Computed values

At the r²SCAN+D3(BJ) level, Sn4S5Se3 [Pm] (Pm order with 46% unlike pairs) shows a formation enthalpy of -0.52 eV/atom.

At the LDA level, MgAl2ZrO6 [P4/mmm] (remark: doubtful: it includes the strain energy of another functional's geometry) shows a formation enthalpy of -3.06 eV/atom.

According to MACE-MPA-0 (machine-learned potential), AlGa3O6 [Cm] has a volume of 10.7 Å^3/atom.

According to PET-OMAD-S (machine-learned potential), SnWO5 [Pmn21] (+2.4% uniaxial strain along [001]) has an E_strain of 3.456 meV per atom and a uniaxial stress σ (positive in tension) of 3.250 GPa.

At the GGA-PBEsol level, PdNiGe2 [Pmn21] (-2.4% biaxial strain in the (001) plane) shows a volume of 14.3 Å^3/atom.

According to GGA-PBEsol, vacancy-ordered double perovskite Rb2WCl6 has a volume of 26.3 Å^3/atom. As measured, Rb2WCl6 (Fm-3m) has a volume of 27.42 Å³/atom (293 K, diffraction).

According to GGA-PBE, VHfCN [P4/mmm] (+1% biaxial strain in the (001) plane) has a density of states within about 0.2 eV of the Fermi energy of 0.695 states/eV per atom and a mean in-plane normal stress in the tension-positive convention of 5.391 GPa.

At the GGA-PBEsol level, Ge3Si5 [Pmm2] (+3% biaxial strain in the (001) plane) shows a volume of 21.8 Å^3/atom.

At the GGA-PBE level, Ba2ZrTiO6 [Amm2] (+2% biaxial strain in the (100) plane, other dimensions held) shows a mean NN distance of 2.137 Å, a d_min(Ba–first shell) of 2.829 Å and a maximum first-shell bond length around barium of 3.255 Å.

According to SevenNet-l3i5 (machine-learned potential), GeSi5 [Cmc21] has a formation enthalpy of 0.12 eV/atom.

According to LDA, AlB3N4 [Pmm2] (at 0.5 GPa) has a volume of 9.5 Å^3/atom.

According to MACE-MPA-0 (machine-learned potential), O3-type NaCrS2 (-1% biaxial strain in the (0001) plane) has a volume of 18.0 Å^3/atom. As measured, unstrained NaCrS2 (R-3m) has a volume of 17.77 Å³/atom (300 K, diffraction).